Computed values

antifluorite Li₂O, at 5 GPa | DFT (LDA) | calculated smallest direct gap 5.818 eV
trigonal ordered Mg₀.₅Zn₀.₅O (space group P3m1, no. 156), +4.5% uniaxial strain along [0001] | DFT-PBEsol | energy relative to the unstrained cell 9.146 meV/atom | uniaxial stress, positive in tension 6.103 GPa
L12 Pt₃Sn, -1% biaxial strain in the (001) plane | DFT (LDA) | density of states within about 0.2 eV of the Fermi level 0.288 states/eV per atom | mean Fermi velocity 3.212 10⁵ m/s
rhombohedral TlYTe₂ (space group R3̄m, no. 166), on the lattice of KYTe2 | DFT (LDA) (remark: doubtful: the gap is so narrow that the bands may be inverted) | hole mass (harmonic mean over directions) 0.175 m_e
tetragonal ordered InSb₀.₅P₀.₅ (space group P4̄m2, no. 115) | DFT-PBE | volume 31.5 Å³ per atom
orthorhombic GaAlNP (space group Pmm2, no. 25) | optB88-vdW (remark: doubtful) | density of states within about 0.2 eV of the Fermi level 0.030 states/eV per atom
cubic KF (space group Fm3̄m, no. 225) | DFT-PBEsol | volume 18.5 Å³ per atom [expt.: volume 19.11 Å³/atom (diffraction)]
scheelite SrWO₄ (space group I4₁/a, no. 88) | DFT-PBE | volume 15.3 Å³ per atom
tetragonal TiNbAl₂ (space group I4/mmm, no. 139) | PET-OMat-S (machine-learned potential) | volume 16.5 Å³ per atom
anti-CdI2-type Ag₂F, -1% uniaxial strain along [1-100] | DFT-PBEsol | volume 14.3 Å³ per atom [expt.: unstrained Ag2F (P-3m1): volume 14.56 Å³/atom (diffraction)]
wurtzite CdTe | DFT-r2SCAN | volume 35.0 Å³ per atom [expt.: CdTe (F-43m): volume 34.01 Å³/atom (diffraction)]
GaAl3N4 (space group P3m1) | DFT-PBEsol | lattice constant a 3.130 Å | lattice constant c 10.08 Å | density 4.013 g/cm³ | mean distance to the nearest neighbour 1.902 Å